Computed values

ReMoS₄, sheet; r²SCAN; WF 4.54 eV
NbVO₄ (I4₁md), antiferromagnetic order between adjacent (001) planes; r²SCAN; net magnetization 0.00 μB/atom
CaB₆ (calcium hexaboride) (Pm3̄m), biaxially strained by +0.8% in the (110) plane; rVV10; strain energy per atom 1.171 meV per atom; mean in-plane normal stress in the tension-positive convention 2.269 GPa
HfMoN2 (P-6m2); GGA-PBEsol; density of states N(E) averaged over approximately EF ± 0.2 eV 0.432 states/eV per atom; mean carrier speed at the Fermi energy 4.751 10⁵ m/s
TiPbO₂S (P4/mmm); MS2; calculated band-gap energy 0.33 eV
α-quartz-type ferric phosphate (P3₁21); r²SCAN (remark: not the ground state); unit-cell edge length a 5.045 Å; cell length c 11.26 Å; ρ 3.027 g/cm³; mean nearest-neighbour distance 1.587 Å; shortest interatomic distance involving Fe 1.857 Å [experiment: a = 5.021, c = 11.229 Å (173 K, diffraction), density 3.02 g/cm³ (α, trigonal)]
Al2AsSb (Cm), +1.6% biaxial strain in the (100) plane, other dimensions held; GGA-PBEsol; strain energy per atom 5.810 meV per atom; mean in-plane normal stress in the tension-positive convention 2.211 GPa
HfSiSe (hafnium silicon selenide) (P4/nmm), biaxially strained by -2% in the (001) plane; GGA-PBEsol; unit-cell edge length a 3.516 Å; cell length c 8.367 Å; ρ 9.168 g/cm³; mean nearest-neighbour distance 2.630 Å; shortest Se nearest-neighbour distance 2.702 Å; longest Se–neighbour distance in the first coordination sphere 3.186 Å [experiment: unstrained HfSiSe (P4/nmm): a = 3.63, c = 8.32 Å; unstrained HfSiSe (tetragonal, P4/nmm): density 8.65 g/cm³ (X-ray density)]
Be₃HgCdSe₅ (Imm2); PET-MAD-S 1.6 (machine-learned potential); incompressibility 63 GPa
YSc₂N₃ (P3̄m1); GGA-PBEsol; incompressibility 195 GPa
CuSrCdO₃ (Imm2); SevenNet-l3i5 (machine-learned potential); average volume per atom 13.8 Å3/atom
AlGaIn₂N₄ (Cm), +1.5% [100] uniaxial strain; GGA-PBEsol; average volume per atom 13.2 Å3/atom
α-quartz-type gallium arsenate; GGA-PBE; unit-cell edge length a 5.115 Å; cell length c 11.66 Å; ρ 3.936 g/cm³; mean nearest-neighbour distance 1.740 Å [experiment: a = 4.993, c = 11.366 Å (293 K, diffraction), density 4.2 g/cm³ (hexagonal)]
PbZnSSe (P3m1), at 2 GPa; GGA-PBE; hole eff. mass (directional harmonic avg.) 0.733 m0
CdCl2-type cadmium bromide; PET-OMat-S+D3(BJ) (machine-learned potential); average volume per atom 29.2 Å3/atom
NbTaTe₄ (P6̄m2), biaxially strained by +1% in the (0001) plane; rev-vdW-DF2; density of states N(E) averaged over approximately EF ± 0.2 eV 0.989 states/eV per atom; strain energy per atom 2.012 meV per atom; mean in-plane normal stress in the tension-positive convention 1.161 GPa
Ti₃Si₃N₈ (P6̄); GGA-PBE; min. optical phonon freq. at Γ (imag. as negative) 125.2 cm-1; average electronic part of the relative permittivity 6.479; static refractive index n(0) averaged over directions 2.545; extraordinary minus ordinary refractive index 0.033
Al₅Cu₄Ag (C2/m); r²SCAN (remark: doubtful: it includes the strain energy of another functional's geometry); ΔEf -0.18 eV atom⁻¹
RuRe₃Eu₂ (P6₃/mmc); PBE+U; ΔEf 0.34 eV atom⁻¹
ZrPCl (P4̄m2); MACE-MPA-0 (machine-learned potential); ΔEf -0.87 eV atom⁻¹
Ge2Ga2Te5 (P-3m1), -2.4% biaxial strain in the (0001) plane; rVV10 (remark: doubtful: the k-mesh, or the interpolation on it, may be too coarse); density of states N(E) averaged over approximately EF ± 0.2 eV 0.512 states/eV per atom
SiGe (Pm), -1% [001] uniaxial strain; GGA-PBEsol; average volume per atom 21.3 Å3/atom
BaCaTi2O6 (Fm-3m); GGA-PBE; calculated direct band gap 1.774 eV
NbTaN₂ (P6̄m2); PET-OMat-S (machine-learned potential); average volume per atom 11.0 Å3/atom
TiN (titanium nitride), biaxially strained by +1% in the (110) plane; GFN1-xTB (tight binding); average volume per atom 9.3 Å3/atom [experiment: unstrained TiN (Fm-3m): volume 9.49 Å³/atom (diffraction)]
Ni₂PClBr₂, sheet, uniaxial strain of +1.5% in the sheet plane, transverse to the shortest primitive vector; RPBE (remark: doubtful); strain energy per atom 0.724 meV per atom
Pt₃ZrSe₈ (P2/m), biaxially strained by +0.8% in the (001) plane; PBE+D3(BJ); average volume per atom 21.5 Å3/atom
rock-salt ytterbium monoselenide (Fm3̄m), biaxially strained by +3% in the (001) plane; GGA-PBEsol (remark: doubtful; 4f levels left out); calculated band-gap energy 1.76 eV [experiment: unstrained YbSe (Fm-3m): optical gap 1.5 eV (optical absorption)]
HgMgSeTe (R3m); GGA-PBE; c33 59.37 GPa; c44 11.31 GPa; isotropic Poisson ratio (VRH) 0.337; longitudinal sound speed in the polycrystalline material 3.158 km s⁻¹; S-wave velocity of the polycrystalline material 1.565 km s⁻¹; elastic Debye temperature θD 164.9 K
InSbSe2Te, sheet; LDA; mean nearest-neighbour distance 2.774 Å; z_max − z_min of the atomic positions 6.964 Å; unit-cell edge length a 4.021 Å; unit-cell parameter b 6.936 Å; mean bond length between the In site and its 6 nearest neighbours 2.878 Å
PdPt5Al6 (C2/m); GGA-PBEsol; ρ 12.05 g/cm³; mean nearest-neighbour distance 2.621 Å; unit-cell edge length a 8.620 Å; unit-cell parameter b 6.145 Å; cell length c 6.839 Å; β (conventional cell) 108.8 degrees
NbWSe₂Te₂ (P3m1); LDA (VWN); calculated band-gap energy 0.00 eV